Calculated properties

alpha-hexaboron monoxide by revPBE+D3 -> isotropic shear modulus 212 GPa, Young's modulus of a randomly oriented polycrystal 488 GPa, Poisson's ratio of a randomly oriented polycrystal 0.151, C<sub>11</sub> 596 GPa, C<sub>12</sub> 129 GPa, C<sub>13</sub> 49.9 GPa; vs experiment: shear modulus 207 GPa (polycrystal, 99% dense, pulse-echo ultrasound), Young's modulus 484 GPa (polycrystal, 99% dense, pulse-echo ultrasound)
α-yttrium by RPBE -> isotropic shear modulus 25.4 GPa, Young's modulus of a randomly oriented polycrystal 62.5 GPa, Poisson's ratio of a randomly oriented polycrystal 0.231, C<sub>11</sub> 73.8 GPa, C<sub>12</sub> 24.1 GPa, C<sub>13</sub> 19.0 GPa; vs experiment: shear modulus 25 GPa (polycrystal, 298 K), Young's modulus 63.5 GPa (CRC handbook value), Poisson's ratio 0.27 (α), C11 77.9 GPa, C12 29.3 GPa (hexagonal, single crystal, 75 K), C13 21 GPa (hcp, single crystal, 350 K)
fluorite uranium(IV) oxide by optB88-vdW -> isotropic shear modulus 90.6 GPa, Young's modulus of a randomly oriented polycrystal 237 GPa, Poisson's ratio of a randomly oriented polycrystal 0.309, C<sub>11</sub> 378 GPa, C<sub>12</sub> 121 GPa, C<sub>13</sub> 121 GPa; vs experiment: shear modulus 87.5 GPa (single crystal, 298 K, Voigt-Reuss-Hill average of ultrasonic single-crystal constants), Young's modulus 192 GPa (ceramic), Poisson's ratio 0.321 (fluorite, ceramic, 300 K, corrected to full density, sound speeds), C11 389 GPa (uraninite, 298 K), C12 121 GPa (single crystal, 300 K)
dipotassium magnesium dicarbonate (K<sub>2</sub>Mg(CO<sub>3</sub>)<sub>2</sub>) [R-3m, No. 166] by RPBE -> isotropic shear modulus 22.0 GPa, Young's modulus of a randomly oriented polycrystal 54.5 GPa, Poisson's ratio of a randomly oriented polycrystal 0.241, C<sub>11</sub> 118 GPa, C<sub>12</sub> 41.7 GPa, C<sub>13</sub> 10.2 GPa
rock-salt strontia [Fm-3m, No. 225] by PBE0 -> isotropic shear modulus 59.6 GPa, Young's modulus of a randomly oriented polycrystal 147 GPa, Poisson's ratio of a randomly oriented polycrystal 0.237, C<sub>11</sub> 177 GPa, C<sub>12</sub> 51.3 GPa, C<sub>13</sub> 51.3 GPa; vs experiment: shear modulus 58.7 GPa (300 K, Hill average of single-crystal elastic constants), Young's modulus 143 GPa (cubic, polycrystal, 293 K, isotropic average from single-crystal data), Poisson's ratio 0.235 (isotropic average of measured elastic constants), C11 170 GPa (rocksalt), C12 43.5 GPa (cubic, single crystal, 300 K)
zinc-blende gallium(III) phosphide [F-43m, No. 216] by LAK -> isotropic shear modulus 55.7 GPa, Young's modulus of a randomly oriented polycrystal 137 GPa, Poisson's ratio of a randomly oriented polycrystal 0.231, C<sub>11</sub> 140 GPa, C<sub>12</sub> 56.9 GPa, C<sub>13</sub> 56.9 GPa; vs experiment: shear modulus 55.3 GPa (isotropic average of measured elastic constants), Young's modulus 142 GPa, Poisson's ratio 0.31 (single crystal), C11 140.5 GPa (298 K), C12 63 GPa (293 K)
LaB6 [Pm-3m] by r2SCAN0 -> isotropic shear modulus 138 GPa, Young's modulus of a randomly oriented polycrystal 332 GPa, Poisson's ratio of a randomly oriented polycrystal 0.203, C<sub>11</sub> 506 GPa, C<sub>12</sub> 26.6 GPa, C<sub>13</sub> 26.6 GPa; vs experiment: Young's modulus 479 GPa (298 K), Poisson's ratio 0.2, C11 453.3 GPa (single crystal, 300 K, sound velocity), C12 18.2 GPa (single crystal, 300 K, sound velocity)
wolfram (W) [Im-3m, No. 229] by r2SCAN0 -> isotropic shear modulus 196 GPa, Young's modulus of a randomly oriented polycrystal 494 GPa, Poisson's ratio of a randomly oriented polycrystal 0.263, C<sub>11</sub> 620 GPa, C<sub>12</sub> 210 GPa, C<sub>13</sub> 210 GPa; vs experiment: shear modulus 161 GPa (bcc), Young's modulus 410 GPa (wire), Poisson's ratio 0.28 (bcc), C11 501 GPa (bcc, single crystal, 298 K), C12 198 GPa (bcc, single crystal, 298 K)
B2 MgAg [Pm-3m] by AM05 -> isotropic shear modulus 31.1 GPa, Young's modulus of a randomly oriented polycrystal 81.4 GPa, Poisson's ratio of a randomly oriented polycrystal 0.309, C<sub>11</sub> 88.1 GPa, C<sub>12</sub> 62.3 GPa, C<sub>13</sub> 62.3 GPa; vs experiment: C11 85 GPa, C12 56.4 GPa (at 300 K, by ultrasonic pulse-echo, on a single crystal)
BaMnF4 [Cmc21] by BEEF-vdW -> isotropic shear modulus 19.7 GPa, Young's modulus of a randomly oriented polycrystal 52.2 GPa, Poisson's ratio of a randomly oriented polycrystal 0.325, C<sub>11</sub> 110 GPa, C<sub>12</sub> 32.5 GPa, C<sub>13</sub> 50.3 GPa
α-WB [I41/amd] by HSEsol -> isotropic shear modulus 241 GPa, Young's modulus of a randomly oriented polycrystal 597 GPa, Poisson's ratio of a randomly oriented polycrystal 0.242, C<sub>11</sub> 645 GPa, C<sub>12</sub> 252 GPa, C<sub>13</sub> 251 GPa; vs experiment: WB (β, orthorhombic Bf CrB-type, Cmcm): Young's modulus 608 GPa
1T-vanadium(IV) selenide by PBEsol -> isotropic shear modulus 27.2 GPa, Young's modulus of a randomly oriented polycrystal 65.5 GPa, Poisson's ratio of a randomly oriented polycrystal 0.206, C<sub>11</sub> 144 GPa, C<sub>12</sub> 28.2 GPa, C<sub>13</sub> 15.7 GPa
α-iron sesquioxide by optB88-vdW -> isotropic shear modulus 73.0 GPa, Young's modulus of a randomly oriented polycrystal 192 GPa, Poisson's ratio of a randomly oriented polycrystal 0.317, C<sub>11</sub> 289 GPa, C<sub>12</sub> 135 GPa, C<sub>13</sub> 116 GPa; vs experiment: shear modulus 91 GPa, Young's modulus 200 GPa (hematite, approximate), Poisson's ratio 0.308 (hematite, polycrystal, 298 K, ultrasonic interferometry), C11 355.9 GPa (single crystal, 298 K, ultrasonic)
rock-salt rubidium bromide by vdW-DF2 -> isotropic shear modulus 7.12 GPa, Young's modulus of a randomly oriented polycrystal 18.3 GPa, Poisson's ratio of a randomly oriented polycrystal 0.288, C<sub>11</sub> 36.1 GPa, C<sub>12</sub> 3.5 GPa, C<sub>13</sub> 3.5 GPa; vs experiment: shear modulus 6.35 GPa (rock salt, single crystal, 300 K, Hill average of measured single-crystal constants, ultrasonic pulse), Young's modulus 16.71 GPa (NaCl structure, polycrystal, 298 K, Voigt-Reuss-Hill average of single-crystal constants, from single-crystal elastic constants), Poisson's ratio 0.29 (polycrystal, 298 K), C11 31.4 GPa (NaCl type, single crystal, 298 K), C12 4.672 GPa (NaCl type, single crystal, 298 K, adiabatic)
wurtzite indium(III) nitride [P6<sub>3</sub>mc, No. 186] by SCAN -> isotropic shear modulus 57.3 GPa, Young's modulus of a randomly oriented polycrystal 151 GPa, Poisson's ratio of a randomly oriented polycrystal 0.320, C<sub>11</sub> 225 GPa, C<sub>12</sub> 110 GPa, C<sub>13</sub> 91.1 GPa; vs experiment: C12 104 GPa (wurtzite, 300 K); InN (P63mc): C11 225 GPa (film, grazing-incidence inelastic x-ray scattering), C13 108 GPa (film, grazing-incidence inelastic x-ray scattering)
cubic rubidium tetrahydroborate [F-43m, No. 216] by HSE06+D3 -> isotropic shear modulus 9.08 GPa, Young's modulus of a randomly oriented polycrystal 22.8 GPa, Poisson's ratio of a randomly oriented polycrystal 0.257, C<sub>11</sub> 40.3 GPa, C<sub>12</sub> 3.4 GPa, C<sub>13</sub> 3.4 GPa
LiLuF4 [I41/a] by vdW-DF3-opt2 -> isotropic shear modulus 35.0 GPa, Young's modulus of a randomly oriented polycrystal 92.8 GPa, Poisson's ratio of a randomly oriented polycrystal 0.328, C<sub>11</sub> 134 GPa, C<sub>12</sub> 56.5 GPa, C<sub>13</sub> 65.6 GPa
eulytine (bismuth orthosilicate) by optB86b-vdW -> isotropic shear modulus 53.1 GPa, Young's modulus of a randomly oriented polycrystal 126 GPa, Poisson's ratio of a randomly oriented polycrystal 0.190, C<sub>11</sub> 146 GPa, C<sub>12</sub> 29.0 GPa, C<sub>13</sub> 29.0 GPa
hexagonal La2O3 [P-3m1] by vdW-DF2 -> isotropic shear modulus 35.3 GPa, Young's modulus of a randomly oriented polycrystal 95.5 GPa, Poisson's ratio of a randomly oriented polycrystal 0.351, C<sub>11</sub> 183 GPa, C<sub>12</sub> 107 GPa, C<sub>13</sub> 71.6 GPa
rock-salt cerium monosulfide by AM05 -> isotropic shear modulus 55.3 GPa, Young's modulus of a randomly oriented polycrystal 139 GPa, Poisson's ratio of a randomly oriented polycrystal 0.260, C<sub>11</sub> 264 GPa, C<sub>12</sub> 13.1 GPa, C<sub>13</sub> 13.1 GPa
AlB2-type tantalum diboride [P6/mmm, No. 191] by r2SCAN -> isotropic shear modulus 206 GPa, Young's modulus of a randomly oriented polycrystal 507 GPa, Poisson's ratio of a randomly oriented polycrystal 0.234, C<sub>11</sub> 624 GPa, C<sub>12</sub> 147 GPa, C<sub>13</sub> 218 GPa; vs experiment: shear modulus 228 GPa (powder), Young's modulus 551 GPa
scheelite-type barium tungsten oxide [I4<sub>1</sub>/a, No. 88] by LAK -> isotropic shear modulus 27.9 GPa, Young's modulus of a randomly oriented polycrystal 73.7 GPa, Poisson's ratio of a randomly oriented polycrystal 0.318, C<sub>11</sub> 104 GPa, C<sub>12</sub> 60.6 GPa, C<sub>13</sub> 48.2 GPa
β-AgI [P63mc] by HSEsol -> isotropic shear modulus 6.25 GPa, Young's modulus of a randomly oriented polycrystal 17.6 GPa, Poisson's ratio of a randomly oriented polycrystal 0.407, C<sub>11</sub> 40.1 GPa, C<sub>12</sub> 27.8 GPa, C<sub>13</sub> 25.6 GPa; vs experiment: shear modulus 4.4 GPa (β), Young's modulus 12 GPa (β), Poisson's ratio 0.413 (wurtzite, 298 K, Hill average of measured single-crystal constants, ultrasonic pulse), C11 29.3 GPa (295 K), C12 21.3 GPa (wurtzite, 298 K), C13 19.6 GPa (β, single crystal, 298 K, constant electric field)
Fe<sub>4</sub>O<sub>5</sub> [Cmcm, No. 63] by r2SCAN+rVV10 -> isotropic shear modulus 79.3 GPa, Young's modulus of a randomly oriented polycrystal 212 GPa, Poisson's ratio of a randomly oriented polycrystal 0.334, C<sub>11</sub> 345 GPa, C<sub>12</sub> 156 GPa, C<sub>13</sub> 138 GPa
Re<sub>2</sub>P [Pnma, No. 62] by r2SCAN -> isotropic shear modulus 197 GPa, Young's modulus of a randomly oriented polycrystal 490 GPa, C<sub>11</sub> 677 GPa, C<sub>13</sub> 204 GPa, C<sub>33</sub> 528 GPa, C<sub>44</sub> 222 GPa
rock-salt barium monoselenide by r2SCAN -> isotropic shear modulus 22.9 GPa, Young's modulus of a randomly oriented polycrystal 57.4 GPa, Poisson's ratio of a randomly oriented polycrystal 0.253, C<sub>11</sub> 88.2 GPa, C<sub>12</sub> 14.0 GPa, C<sub>13</sub> 14.0 GPa
chalcopyrite ZnSiP2 [I-42d] by r2SCAN+D3 -> isotropic shear modulus 60.7 GPa, Young's modulus of a randomly oriented polycrystal 151 GPa, Poisson's ratio of a randomly oriented polycrystal 0.241, C<sub>11</sub> 153 GPa, C<sub>12</sub> 65.5 GPa, C<sub>13</sub> 71.1 GPa
dysprosium orthovanadate (DyVO<sub>4</sub>) [I4<sub>1</sub>/amd, No. 141] by BEEF-vdW -> isotropic shear modulus 49.6 GPa, Young's modulus of a randomly oriented polycrystal 131 GPa, Poisson's ratio of a randomly oriented polycrystal 0.324, C<sub>11</sub> 224 GPa, C<sub>12</sub> 41.0 GPa, C<sub>13</sub> 79.2 GPa; vs experiment: C11 242 GPa (tetragonal I4_1/amd, 298 K, Brillouin scattering), C12 50 GPa (tetragonal I4_1/amd, 298 K, Brillouin scattering)
Er [P63/mmc] by rVV10 -> isotropic shear modulus 29.9 GPa, Young's modulus of a randomly oriented polycrystal 74.0 GPa, Poisson's ratio of a randomly oriented polycrystal 0.239, C<sub>11</sub> 87.0 GPa, C<sub>12</sub> 27.9 GPa, C<sub>13</sub> 25.6 GPa; vs experiment: shear modulus 29.6 GPa (low reliability), Young's modulus 69.9 GPa (hcp, 298 K), Poisson's ratio 0.237 (polycrystal, 295 K), C11 84.1 GPa (hexagonal, single crystal, 298 K), C12 29.26 GPa (hcp, 300 K, adiabatic), C13 22.7 GPa (hcp, single crystal, 298 K)
Cr [Im-3m] by r2SCAN+D3 -> isotropic shear modulus 128 GPa, Young's modulus of a randomly oriented polycrystal 279 GPa, Poisson's ratio of a randomly oriented polycrystal 0.0900, C<sub>11</sub> 324 GPa, C<sub>12</sub> 8.0 GPa, C<sub>13</sub> 8.0 GPa; vs experiment: shear modulus 114.72 GPa (cubic, 298 K), Young's modulus 279 GPa (300 K, bulk), Poisson's ratio 0.21 (293 K), C11 339.8 GPa (bcc, 298 K), C12 67.8 GPa (bcc, single crystal, 298 K)
rock-salt magnesium sulphide by RPBE -> isotropic shear modulus 48.6 GPa, Young's modulus of a randomly oriented polycrystal 118 GPa, Poisson's ratio of a randomly oriented polycrystal 0.216, C<sub>11</sub> 127 GPa, C<sub>12</sub> 40.5 GPa, C<sub>13</sub> 40.5 GPa
KPb2Cl5 [P21/c] by RPBE -> isotropic shear modulus 4.19 GPa, Young's modulus of a randomly oriented polycrystal 10.7 GPa, Poisson's ratio of a randomly oriented polycrystal 0.277, C<sub>11</sub> 6.7 GPa, C<sub>12</sub> 4.5 GPa, C<sub>13</sub> 6.9 GPa; vs experiment: shear modulus 11 GPa (monoclinic, G44 component), Young's modulus 24.9 GPa (single crystal, E2, along axis 2, approximate)